| formula | symmetry | system | theory | remark | result | measured |
|---|---|---|---|---|---|---|
| HfO$_{10}$Zr$_{4}$ | I4/m | +1.5% biaxial strain in the (100) plane | DFT-HSE06 | - | theoretical band gap 4.76 eV | - |
| InS$_{2}$Sb | P$\bar{6}$m2 | - | DFT-PBEsol | - | volume 25.3 Å³ per atom | - |
| zircon-type CaCrO$_{4}$ | - | -0.75% biaxial strain in the (001) plane | DFT-PBE | - | theoretical band gap 2.22 eV | - |
| AuCuSn$_{2}$ | P$\bar{3}$m1 | +3% uniaxial strain along [0001] | optB88-vdW | doubtful | energy relative to the unstrained cell 5.342 meV/atom | - |
| CrErSb$_{3}$ | Pbcm | - | DFT-PBE | - | volume 23.7 Å³ per atom | - |
| Hg$_{4}$SeTe$_{3}$ | R3m | - | MACE-MPA-0 (machine-learned potential) | - | volume 35.6 Å³ per atom | - |
| AsGa$_{2}$In$_{2}$P$_{3}$ | Cm | - | PET-OMat-S (machine-learned potential) | - | volume 24.3 Å³ per atom | - |
| AlGaN$_{2}$ | R3m | +2% biaxial strain in the (11-20) plane | DFT-PBEsol | - | theoretical smallest direct gap 2.279 eV | - |
| Cd$_{2}$Hg$_{3}$Se$_{2}$Te$_{3}$ | Imm2 | +3% biaxial strain in the (001) plane, other dimensions held | PET-OMat-S (machine-learned potential) | - | energy relative to the unstrained cell 13.95 meV/atom; mean in-plane stress, positive in tension 2.031 GPa | - |
| BaCd2P2 | P-3m1 | - | DFT-HSE06 | - | theoretical smallest direct gap 1.509 eV | band gap 1.51 eV (extrapolated with Varshni's formula, for 0 K, by photoluminescence) |
| Ag$_{3}$Sb | Pm$\bar{3}$m | - | r2SCAN+rVV10 | - | density of states within about 0.2 eV of the Fermi level 0.285 states/eV per atom | - |
| MnNiP | P$\bar{6}$2m | - | DFT-PBEsol | - | magnetic moment 0.74 μB per atom | - |
| HgGeO3 | R32, No. 155 | -3% biaxial strain in the (0001) plane, other dimensions held | PET-MAD-S 1.6 (machine-learned potential) | - | energy relative to the unstrained cell 33.35 meV/atom; mean in-plane stress, positive in tension -16.27 GPa | - |
| B27 SiTi | - | -1.5% biaxial strain in the (001) plane | DFT-PBE | - | longest distance from Si to its first shell of neighbours 2.756 Å; strain normal to the (001) plane 0.770 % | - |
| MgO$_{3}$Zn$_{2}$ | C222$_{1}$ | - | AM05 | - | energy relative to the I-4m2 order -2.470 meV/atom | - |
| α-Al$_{2}$O$_{3}$ | - | - | DFT-HSE06 | - | theoretical band gap 7.68 eV | band gap 9.0 eV |
| cristobalite-like BO$_{4}$P | - | - | r2SCAN+D4 | - | electron effective mass 0.56 electron masses | - |
| O$_{4}$Sn$_{3}$Sr | - | 2D sheet | PBE+D3 | - | theoretical smallest direct gap 2.181 eV | - |
| cubic HfO$_{3}$Pb | - | - | PW91 | - | bulk modulus 167 GPa | HfO3Pb (orthorhombic perovskite, Pbam): bulk modulus 142 GPa |
| Si$_{4}$Ti$_{3}$V | Pmmm | +1.2% uniaxial strain along [100] | DFT-PBEsol | - | lattice constant a 3.543 Å; lattice constant b 4.162 Å; lattice constant c 7.486 Å; density 4.617 g/cm³; mean distance to the nearest neighbour 2.564 Å; shortest distance from Si to its first shell of neighbours 2.548 Å | - |
| In$_{2}$GaAlO$_{6}$ | No. 8 | - | DFT-PBEsol | - | shortest distance from O to its first shell of neighbours 1.766 Å; longest distance from O to its first shell of neighbours 1.870 Å | - |
| Al$_{2}$GaIn$_{2}$P$_{5}$ | Cm | -3% biaxial strain in the (001) plane | HSE06@PBE | - | theoretical band gap 1.93 eV | - |
| NiScZn$_{2}$ | Fm$\bar{3}$m | - | DFT-PBEsol | - | theoretical band gap 0.00 eV | - |
| delta′-NbN | P63/mmc | +1% biaxial strain in the (0001) plane | DFT-r2SCAN | - | density of states within about 0.2 eV of the Fermi level 0.190 states/eV per atom; mean Fermi velocity 4.618 10⁵ m/s; energy relative to the unstrained cell 4.748 meV/atom; mean in-plane stress, positive in tension 7.250 GPa | - |